First-principles data

* SbVO4 (space group P21/c), (001) surface, 10.3 Å film: HISS (remark: not the ground state) net magnetic moment μ 0.17 Bohr magnetons per atom
* NbTa₂Sc₃C₆ (space group C2/m), (010) surface plane, 9.5 Å slab: r2SCAN meta-GGA vacuum work function 3.52 eV
* Ti2NbAl5 (space group I4/mmm), (100) surface, 7.8 Å film: r2SCAN meta-GGA specific surface energy 1.80 J m⁻²
* IrCa₂O₄ (space group Cmmm): MS-B86bl density of states within about 0.4 eV of the Fermi energy 0.405 states/eV per atom
* Ba3Ta2O7 (space group I4/mmm): SevenNet-0 (machine-learned potential) bulk modulus 107 GPa
* WVNbTa, (110) film, t ≈ 11 Å, outermost Nb atoms replaced with Mo: r2SCAN meta-GGA vacuum work function 4.71 eV
* Ga₂Pt₂Ca, (100) film, ca. 8 Å thick, in the ordered crystal's own setting, outermost Ca sites occupied by Sr: HSE06 hybrid DFT calculated bandgap 0.00 eV
* WTa₂S₅Se (space group Cm), phosphorus dopant on a sulfur site (P_S) (site 3 of 3), substitution level 1/20: optB88-vdW density of states within about 0.4 eV of the Fermi energy 0.554 states/eV per atom
* PdCu8 (space group I4/mmm): r²SCAN+rVV10 density of states within about 0.4 eV of the Fermi energy 0.282 states/eV per atom
* Pb₃O₄ (space group P4₂/mbc), selenium dopant on an oxygen site (Se_O) (site 2 of 2), substitution level 1/16: mBEEF (remark: doubtful: it includes the strain energy of another functional's geometry) substitution energy 2.38 eV
* Au₂MgF₈ (space group C2/m), oxygen dopant on a fluorine site (O_F) (site 1 of 3), substitution level 1/24: HSE06+D3 calculated width of the largest electronic gap close to E_F 3.277 eV, calculated HOMO-LUMO gap 3.277 eV, net magnetic moment of the simulation cell (spin only) 1 Bohr magnetons, max. atomic spin moment m_s 0.748 Bohr magnetons
* Hf2Ni2GaBi (space group I-42d): r2SCAN meta-GGA V/N 18.2 Å³ per atom
* PtPd₂Ge₂ (space group Cmc2₁), (010) surface plane, 6.8 Å slab: SevenNet-l3i5 (machine-learned potential) specific surface energy 0.73 J m⁻²
* ZrHf₂N₂ (space group R3m), hydrogen dopant on a nitrogen site (H_N) (next to 3 Hf and 3 Zr), substitution level 1/14: PET-MAD-S 1.6 (machine-learned potential) substitution energy 3.66 eV
* Ti6O (space group Cmmm), (010) surface, 12.2 Å film: v2-sregTM calculated bandgap 0.00 eV
* ordered MoSe₁.₂₅Te₀.₇₅ (space group Cm), sulfur dopant on a selenium site (S_Se) (site 1 of 5), dopant: S, 10%: r²SCAN+D3(BJ) lattice constant a 27.46 Å, b lattice parameter 3.378 Å, cell length c 5.845 Å, avg. dopant–NN distance (3 neighbors) 2.420 Å, volumetric strain based on volume per atom -0.809 %
* delafossite CuScO₂ (space group R3̄m): MN15 calculated width of the largest electronic gap close to E_F 5.963 eV, calculated HOMO-LUMO gap 5.963 eV [measured: optical gap 3.88 eV (3-layer polytype, powder, UV-vis absorption spectra)]
* ordered InP₀.₂₅As₀.₂₅Sb₀.₅ (space group P3m1), (112̄0) surface plane, 6.6 Å slab: HISS+SOC calculated bandgap 1.40 eV
* Cu₂CaO₃ (space group Pmmn): r2SCAN meta-GGA lattice constant a 4.055 Å, cell length c 3.522 Å [measured: a = 9.946, b = 4.079, c = 3.46 Å (on the paper's own axes)]
* Cd5Zn2Se3Te4 (space group P1), Li substituting for Cd (site 5 of 5), 1 in 10: DFT (PBEsol) substitution energy -0.23 eV
* Bi₂InPd₆, (10-10) film, ca. 13 Å thick, in the ordered crystal's own setting, outermost Pd sites occupied by Zn: HSE06 hybrid DFT vacuum work function 4.10 eV
* Al₈Pd₂Ce (space group C2/m): rVV10 (remark: doubtful: it includes the strain energy of another functional's geometry) enthalpy of formation -0.50 eV per atom
* Co₃Si (space group Cmcm), (001) surface plane, 5.5 Å slab: HSE06 hybrid DFT (remark: doubtful: the cells may be in different spin or electronic states, so their differences needn't come from the stated change) net magnetic moment μ 1.23 Bohr magnetons per atom
* PuKCO₅ (space group P6₃/mmc), neutral potassium vacancy (V_K), 48-atom supercell: vdW-DF2 net magnetic moment of the simulation cell (spin only) 17 Bohr magnetons, max. atomic spin moment m_s 3.012 Bohr magnetons